NbTiV2Si4 [Pmmm], -1% biaxial strain in the (010) plane
functional: PET-OMat-S (machine-learned potential)
strain energy E_s: 2.701 meV/atom
direction-averaged in-plane stress σ_ip (positive for tension): -3.122 GPa

CoNi6Al [#123]
functional: PBEsol
formation enthalpy: -0.20 eV per atom

W3MoTe8 [P-6m2], +1.5% biaxial strain in the (0001) plane
functional: rev-vdW-DF2
lattice parameter along the a axis: 3.588 angstrom
c-axis lattice parameter: 27.99 angstrom
density: 8.876 g cm⁻³
⟨d_NN⟩: 2.745 angstrom
minimum distance from Te to its nearest neighbors: 2.742 angstrom
longest Te bond length in the first coordination shell: 2.746 angstrom

CrNbF6 [#139]
functional: PBE
remark: doubtful: the gap is so narrow that the bands may be inverted
directional harmonic mean hole mass ⟨1/m_h*⟩⁻¹: 6.225 m0

Chevrel phase Mo6FeSe8 [#148]
functional: PBE
electronic DOS in a window of about ±0.4 eV centered on the Fermi energy: 0.621 states/eV per atom
near-E_F spin polarization: -15.27 %
largest on-site spin moment: 3.138 μ_B

GeHf2O6 [#21]
functional: SevenNet-0 (machine-learned potential)
softest optical mode frequency at q = 0 (negative if unstable): -64.25 cm⁻¹

B6AlSb7 [#8], uniaxial strain ∥ [100]: +2.4%
functional: PBE
lattice parameter along the a axis: 17.16 angstrom
lattice parameter b: 3.794 angstrom
c-axis lattice parameter: 9.401 angstrom
density: 5.558 g cm⁻³
⟨d_NN⟩: 2.326 angstrom
minimum distance from Sb to its nearest neighbors: 2.293 angstrom

L12 PtFe3 [Pm-3m]
functional: PBEsol
net magnetic moment μ: 2.06 μ_B/atom
experiment: saturation moment per atom 2.2 μB (Cu3Au (L1_2) type, ordered, extrapolated to 0 K, magnetization)

ordered AlP0.2As0.8 [#82], -4.5% (001) biaxial strain, out-of-plane dimension fixed
functional: PBE
remark: without LO-TO splitting
top zone-centre optical mode: 454 cm⁻¹

ScCo3C [#221]
functional: PBE
remark: doubtful
electronic DOS in a window of about ±0.2 eV centered on the Fermi energy: 0.383 states/eV per atom

HfTaTiO6 [Imm2]
functional: SevenNet-0 (machine-learned potential)
volume: 10.3 A^3/atom

HfMoPt8 [#2]
functional: vdW-DF
formation enthalpy: -0.51 eV per atom

TiTa [#65], ε_biax = +2% in the (001) plane
functional: PBE
electronic DOS in a window of about ±0.2 eV centered on the Fermi energy: 1.732 states/eV per atom
mean carrier speed at the Fermi energy: 3.606 10⁵ m/s

LiAuSb [F-43m]
functional: r²SCAN
volume: 21.6 A^3/atom

β-SiC, uniaxial strain ∥ [001]: +1.2%
functional: GFN1-xTB (tight binding)
volume: 11.3 A^3/atom
experiment: unstrained SiC (F-43m): volume 10.35 Å³/atom (diffraction)

SrLaFe2O6 [P4/mmm], +1% uniaxial strain along [001]
functional: MACE-MPA-0 (machine-learned potential)
volume: 12.3 A^3/atom

GaIn2B3Sb6 [#156]
functional: PET-MAD-S 1.6 (machine-learned potential)
remark: without LO-TO splitting
top zone-centre optical mode: 560 cm⁻¹

rock salt RbF [#225]
functional: PBE
energy relative to the Pm-3m phase: -99.45 meV/atom

NiAuAg6In4 [Cm]
functional: LDA
formation enthalpy: -0.05 eV per atom

YAgOTe [#156]
functional: MACE-MPA-0 (machine-learned potential)
remark: doubtful: it relaxed to a cell whose proportions differ from the given one's by over 8%
bulk modulus B_0: 56 GPa

HfSnS2Se2 [P3m1], at 4 GPa
functional: PBE+D3(BJ)
lattice parameter along the a axis: 3.638 angstrom
c-axis lattice parameter: 11.36 angstrom
density: 6.621 g cm⁻³
⟨d_NN⟩: 2.581 angstrom
minimum distance from Sn to its nearest neighbors: 2.569 angstrom
longest Sn bond length in the first coordination shell: 2.659 angstrom

V17MnGa2Ge4 [Pmm2]
functional: PBE
largest on-site spin moment: 0.000 μ_B

MnBr2, 2D sheet, both in-plane lattice constants changed by +1.5%
functional: r²SCAN
net magnetic moment μ: 1.67 μ_B/atom

YGaN2 [#166]
functional: PBE
formation enthalpy: -0.77 eV per atom